LiMgSc3V2N6 [R3m] / r²SCAN / volume: 10.2 Å3/atom
Sc2MoN4 [P4/nmm] / r²SCAN / volume: 11.9 Å3/atom
InBS3 [P61] / r2SCAN+rVV10 / volume: 19.1 Å3/atom
SnO2 (stannic oxide) [P-31m] / r2SCAN+U+rVV10 / volume: 11.8 Å3/atom [experiment: SnO2 (P42/mnm): volume 11.91 Å³/atom (diffraction)]
Ti4CoC4 [P4/nmm] / PBEsol / volume: 10.1 Å3/atom
CaMgGe2 [Pnma] / r²SCAN / volume: 23.2 Å3/atom
FeSe (ferrous selenide) [P42/mnm] / r²SCAN / volume: 22.0 Å3/atom [experiment: FeSe (P4/nmm): volume 19.66 Å³/atom (295 K, diffraction)]
IrSbTe4 [P21/c] / r2SCAN+rVV10 / volume: 28.9 Å3/atom
BaHfAl [Pmmn] / r²SCAN / volume: 33.4 Å3/atom
SrAu5Al2As [I4mm] / r²SCAN / volume: 19.6 Å3/atom
XeBr2 [Pmc21] / r2SCAN+rVV10 / volume: 41.6 Å3/atom
RuIr2O7 [P21/c] / r2SCAN+rVV10 / volume: 10.5 Å3/atom
YTiN [P4/nmm] / r²SCAN / volume: 16.1 Å3/atom
Y2Te2S [C2/c] / r2SCAN+rVV10 / volume: 31.5 Å3/atom
Ca2Pd2O5 [Pmc21], no spin / r²SCAN / volume: 12.5 Å3/atom
Li2MoTe3 [Cmc21] / r²SCAN / volume: 26.2 Å3/atom
Co4AgZn5 [P4/mmm] / PBEsol / volume: 12.1 Å3/atom
Sr3Co2O5Br2 [Cmce] / HSE06+D3 / volume: 15.9 Å3/atom
NbP (niobium monophosphide) [P63/mmc] / r2SCAN+rVV10 / volume: 15.9 Å3/atom
Sm2CrN3 [Immm] / r²SCAN / volume: 13.9 Å3/atom
AgGaI4 [I-4] / r²SCAN / volume: 41.3 Å3/atom
Cs3Mn3GaAsF9 [P2] / r²SCAN / volume: 17.0 Å3/atom
SrCoN [P42/mmc] / r²SCAN / volume: 16.9 Å3/atom
La3AgO5 [Pbca] / r²SCAN / volume: 18.9 Å3/atom
Th3Mn9Fe2B4 [P6/mmm] / r²SCAN / volume: 14.0 Å3/atom
SrCa4O5 [I4/m] / SCAN / volume: 14.4 Å3/atom
CaIr2O5 [Pm] / r²SCAN / volume: 11.3 Å3/atom
FeV(BO3)2 [R32] / r2SCAN+U / volume: 9.0 Å3/atom
Co2InAlO6 [P21/c] / r2SCAN+U / volume: 9.3 Å3/atom
Ag2CoGe2Te5 [P-3] / r2SCAN+rVV10 / volume: 25.0 Å3/atom
La6In2BCl [Fm-3m] / HSEsol / volume: 31.3 Å3/atom
Gd2Ni2O5 [Pna21] / r2SCAN+U / volume: 13.3 Å3/atom